According to r²SCAN, Ti3NbC4 (space group Pm-3m, No. 221) has a bulk modulus B_0 of 278 GPa.
At the GGA-PBE level, the CuAl2-type Ta2Ni (101) surface (5.7 Å slab) shows a WF of 4.16 eV.
According to GGA-PBE, Nb8As5P3 (space group P1, No. 1) has an average distance between As and its 6 nearest neighbours of 2.615 Å.
According to WC, the wurtzite zinc monoxide (10-10) surface (space group P6_3mc, No. 186) (11.2 Å slab) (remark: doubtful: it includes the strain energy of another functional's geometry) has a surface energy per unit area of 0.99 J/m2.
According to GGA-PBEsol, the Ag3Cd (0001) surface (space group P6_3/mmc, No. 194) (7.1 Å slab) has a calculated VBM–CBM gap of 0.00 eV.
According to AM05, a neutral Co-on-Si antisite (next to 3 Co, 6 Si and 1 Ti) in TiCoNiSi6 (space group P3m1) (36-atom cell, from the pure elements) (remark: doubtful: it includes the strain energy of another functional's geometry) has a formation energy of 1.03 eV.
At the MACE-MPA-0+D3(BJ) (machine-learned potential) level, InGa2Al3As4P2 (space group P1, No. 1) shows a longitudinal wave speed c_L in a polycrystal of 5.584 km/s, a polycrystalline transverse sound velocity of 2.945 km/s and a Debye temperature Θ_D from the average sound velocity of 346.1 K.
At the SevenNet-0 (machine-learned potential) level, Ba8HfZrO12 (space group R-3, No. 148) shows an isotropic shear modulus μ (Hill approximation) of 36.51 GPa, a Hill-averaged Young's modulus of 94.33 GPa, a maximum zone-centre phonon frequency ω_max of the modelled cell of 573.2 cm^-1, a mixing energy relative to Ba4HfO6 and Ba4ZrO6 in the R-3c structure of -0.075 meV atom⁻¹, a Poisson's ratio (Hill) of 0.292 and a longitudinal wave speed c_L in a polycrystal of 4.487 km/s.
At the r²SCAN level, Si15P (space group F-43m, No. 216) shows an a of 10.84 Å.
According to LDA, a sheet of tetragonal FeTe (space group P4/nmm) (1 layer) has a WF of 4.42 eV. Experiment gives FeTe (P4/nmm) a work function of 4.43 eV (film, 10 layers, (001) face, UPS).
According to GGA-PBE, the (110) surface of NiIr (space group P4/mmm) (11.3 Å film) has a WF of 5.25 eV.
At the r²SCAN level, the Sb(Ir) defect in RuIrO4 (space group Cmmm, No. 65) (1 out of 4) shows a N(E) within ~0.4 eV of E_F of 0.450 states/eV per atom.
At the GGA-PBE level, the (100) surface of RuCuAl4 (space group I422) (6.0 Å film) shows a WF of 4.27 eV.
At the LDA level, the zinc-blende ZnS (110) surface (17.0 Å slab) (remark: doubtful: it includes the strain energy of another functional's geometry) shows a surface energy per unit area of 0.66 J/m2.
According to PET-OMAD-S (machine-learned potential), Au2AgSn (space group Cmcm, No. 63) has a volume of 18.5 Å^3/atom.
At the PBE+D3(BJ) level, InAlS3 (space group Cc, No. 9) shows a hole effective mass (harmonic mean over directions) of 1.378 m_e.
At the MACE-MPA-0 (machine-learned potential) level, Sn7PbS2Se2Te4 (space group P1, No. 1) shows a maximum zone-centre phonon frequency ω_max of the modelled cell of 154.4 cm^-1 and a mixing energy relative to Pb4SSeTe2 and Sn4SSeTe2 in the C2/m structure of 1.123 meV atom⁻¹.
At the GGA-PBEsol level, the SiGe (010) surface (space group Imm2, No. 44) (H-capped slab of thickness 11.9 Å) shows an ionization energy of 4.48 eV.
At the GGA-PBE level, 2H-carborundum shows a calculated VBM–CBM gap of 2.30 eV. Measurements on it find a band gap of 3.3 eV (2H, indirect).
According to PET-OMat-S (machine-learned potential), V4MoWO16 (space group C2) has a volume of 13.5 Å^3/atom.
According to PBE+D3(BJ), ZrCl4 (space group P2/c) has a calculated VBM–CBM gap of 3.59 eV.
According to r²SCAN, Sc3B5AsP7 (space group Pm) (remark: doubtful: it includes the strain energy of another functional's geometry) has a mixing energy relative to Sc3B5As8 and Sc3B5P8 in the Pm structure of 22.52 meV atom⁻¹.
According to GGA-PBE, Ru2GeSi (space group P2_1, No. 4) has a lowest zone-center optical phonon frequency (negative if imaginary) of 130.9 cm^-1.
At the GGA-PBE level, the Se(Cl) defect in CaFCl (space group Pmmn, No. 59) (doped with 25% selenium and biaxially strained by +1.2% in the (100) plane) shows a total spin magnetic moment of the cell of 1 Bohr magnetons and a max. atomic spin moment m_s of 0.486 Bohr magnetons.
At the LDA level, BST 50/50 (space group Fm-3m, No. 225) shows a volume of 11.9 Å^3/atom.
According to PBEsol+D3(BJ), Al2SeS (space group P3m1) has a calculated smallest valence-to-conduction band gap at the same k-point of 2.259 eV.
At the MACE-MPA-0 (machine-learned potential) level, La2YLuO6 (space group Cm, No. 8) shows a lowest zone-center optical phonon frequency (negative if imaginary) of 64.75 cm^-1.
According to GGA-PBEsol, the Al(Si) defect (site 1 of 2) in GeSi5N8 (space group I-4, No. 82) (1 out of 10) (remark: doubtful: it includes the strain energy of another functional's geometry) has a substitutional energy of 1.10 eV.
According to HSE06@PBE, the neutral Hf(Sn) defect in SnHfO4 (space group Cmmm, No. 65) (supercell of 24 atoms) has a calculated widest DOS gap near the Fermi level E_F of 4.387 eV and a calculated HOMO-LUMO gap of 4.387 eV.
According to LDA, Al substituting for Zn (next to 4 Se) in Mg2Zn2SSe3 (space group P3m1) (12.5% Al) (remark: doubtful) has a total spin magnetic moment of the cell of 0.000 Bohr magnetons and a max. atomic spin moment m_s of 0.000 Bohr magnetons.
At the GGA-PBEsol level, the Zr(Hf) defect in C11b Hf2Cu (doped with 25% zirconium and biaxially strained by -0.8% in the (001) plane) shows an a of 3.109 Å, a c-axis lattice parameter of 11.19 Å, a mean dopant–neighbour distance over the 12 closest atoms of 2.997 Å and an atomic volume change ΔΩ/Ω_0 of 0.532 %.
At the rVV10 level, the neutral Vac(Se) defect (next to 3 Sb) in a sheet of GeSb2Se2Te2 (supercell of 28 atoms) shows a z_max − z_min of the atomic positions of 11.02 Å, an average outward displacement of the defect's nearest neighbors of -0.074 Å and a maximum host-atom displacement Δr_max of 0.191 Å.